DFT results

Crystal	Space group	System	Functional	Remark	Result	lab value
AuCu2	I4/mmm	(110) surface, 6.5 Å film	r²SCAN	-	surface energy 1.21 J m⁻²	-
(101)-oriented Mg2Pt surface	I4/mcm	d_slab = 14.7 Å	r²SCAN	-	surface energy 1.23 J m⁻²	-
Hf3Si2	P4/mbm	Au_Hf defect (4-fold site), substituted fraction x = 1/24	SevenNet-0 (machine-learned potential)	-	energy of substitution 1.13 eV	-
tetradymite-type Sb2SeTe2	R-3m	Fe_Sb defect, substituted fraction x = 1/14	LDA	doubtful: it includes the strain energy of another functional's geometry	energy of substitution 1.46 eV	-
K2MgGeS4	C2	In substituting for Ge, 1 in 4	GGA-PBEsol	-	a 9.777 Å; lattice constant b 8.314 Å; c lattice constant 7.073 Å; ⟨dNN⟩ (dopant site, 4-fold coordination) 2.444 Å; relative change in volume per atom 1.274 %	-
Ti2In5	P4/mbm	(100) surface, 5.0 Å film	r²SCAN	-	electron work function 3.94 eV	-
YBiO2I2	P4mm	sheet, 1 layer	HSE06+D3	doubtful	E_vac − E_CBM 4.07 eV	-
(111)-oriented L12 Cu3Zn surface	-	d_slab = 6.3 Å	HSE06	doubtful: the k-mesh, or the interpolation on it, may be too coarse	mean density of states in a window of roughly ±0.2 eV centred on EF 0.266 states/eV per atom	-
(11-20)-oriented Mn4NiAuN2 surface	P-6m2	d_slab = 4.2 Å	HSEsol	-	computed bandgap energy 0.00 eV	-
In3GaSe3S	Pmc21	-	PET-OMat-S+D3(BJ) (machine-learned potential)	-	G_VRH 14.29 GPa; Young's modulus (Voigt–Reuss–Hill average) 36.66 GPa; polycrystalline Poisson's ratio ν (Hill average) 0.283	-
CoPt2	I4/mmm	-	HSE06	doubtful: it includes the strain energy of another functional's geometry	E_form -0.42 eV atom⁻¹	-
(101)-oriented ThCr2Si2-type BaRu2As2 surface	I4/mmm	d_slab = 3.9 Å	GGA-PBEsol	-	E_vac − E_CBM 4.27 eV	-
Nb3S4	P-3m1	Mo_Nb defect (site 1 of 2), substituted fraction x = 1/12	r²SCAN	-	mean density of states in a window of roughly ±0.4 eV centred on EF 0.322 states/eV per atom	-
(11-20)-oriented GaAl3As2Sb2 surface	P3m1	d_slab = 10.4 Å	r²SCAN	-	computed bandgap energy 1.34 eV	-
NaLiSn2Br6	R3	Bi substituting for Sn (site 1 of 2), 1 in 6	PBEsol+D3	-	computed largest eigenvalue gap in the neighborhood of the Fermi level 1.826 eV; computed occupied-unoccupied gap 0.000 eV	-
BaLa2ZnO5	I4/mcm	-	HSE06	-	a 6.892 Å; c lattice constant 11.59 Å	a = 6.91, c = 11.598 Å (tetragonal, x-ray powder Rietveld refinement)
(10-10)-oriented SrGa5 surface	P6/mmm	d_slab = 11.8 Å	r²SCAN	-	mean distance to the closest neighbouring atom 2.730 Å; distance between the top and bottom atomic planes of the slab 10.28 Å; shortest interatomic distance d_min 2.583 Å	-
K2AgBr5	I4mm	-	GW (G₀W₀@r2SCAN)	-	computed bandgap energy 0.96 eV	-
(100)-oriented MgScZr surface	P4/nmm	d_slab = 8.0 Å	TASK	-	mean density of states in a window of roughly ±0.2 eV centred on EF 1.033 states/eV per atom	-
Cu2ZnSiS3Te	Cm	(010) surface, 3.8 Å film	r²SCAN	-	E_vac − E_CBM 3.66 eV	-
TaMoC2	P-6	-	HSE06	-	mean density of states in a window of roughly ±0.4 eV centred on EF 0.230 states/eV per atom	-
Pd2Cu2Sn	C2/m	-	r²SCAN	-	a 8.141 Å; lattice constant b 4.034 Å; c lattice constant 5.810 Å; density ρ 10.33 g cm⁻³; mean distance to the closest neighbouring atom 2.613 Å; lattice angle β of the conventional cell 129.4 degrees	-
Ir7Ga	Fm-3m	-	r2SCAN+SOC	-	mean density of states in a window of roughly ±0.4 eV centred on EF 0.802 states/eV per atom	-
Fe3O4	Fd-3m	Zr_Fe defect (4-fold site), 16.7% Zr substitution	HSE06	-	net magnetic moment of the simulation cell (spin only) 22 μ_B; largest on-site spin moment 3.975 μ_B	-
(100)-oriented MgZrSn surface	P4/nmm	d_slab = 10.2 Å	HSE12	-	mean density of states in a window of roughly ±0.2 eV centred on EF 0.414 states/eV per atom	-
(100)-oriented TiV2Mn surface	Immm	d_slab = 8.8 Å	BEEF-vdW	-	mean density of states in a window of roughly ±0.2 eV centred on EF 1.059 states/eV per atom; spin polarisation in the vicinity of the Fermi level 20.42 %; largest on-site spin moment 2.927 μ_B	-
(100)-oriented CaPtSiGe2 surface	I4mm	d_slab = 17.4 Å	WC	doubtful: it includes the strain energy of another functional's geometry	surface energy 0.87 J m⁻²	-
CoI3	C2/m	V_Co^0 defect, 32 atoms per supercell	r2SCAN+rVV10	doubtful	net magnetic moment of the simulation cell (spin only) 0.013 μ_B; largest on-site spin moment 0.141 μ_B	-
La2Ni2O5	P42/m	-	GGA-PBEsol	-	electron band mass 1.69 m0	-
purple plague (AuAl2)	-	Cu_Al defect, substituted fraction x = 1/32	GGA-PBEsol	doubtful	energy of substitution 1.02 eV	-
(10-10)-oriented MgYRh surface	P-62m	d_slab = 18.8 Å	GGA-PBEsol	-	surface energy 1.27 J m⁻²	-
Sb2Se2Te	R-3m	As_Sb defect, substituted fraction x = 1/14	SevenNet-0 (machine-learned potential)	doubtful: it includes the strain energy of another functional's geometry	energy of substitution 0.43 eV	-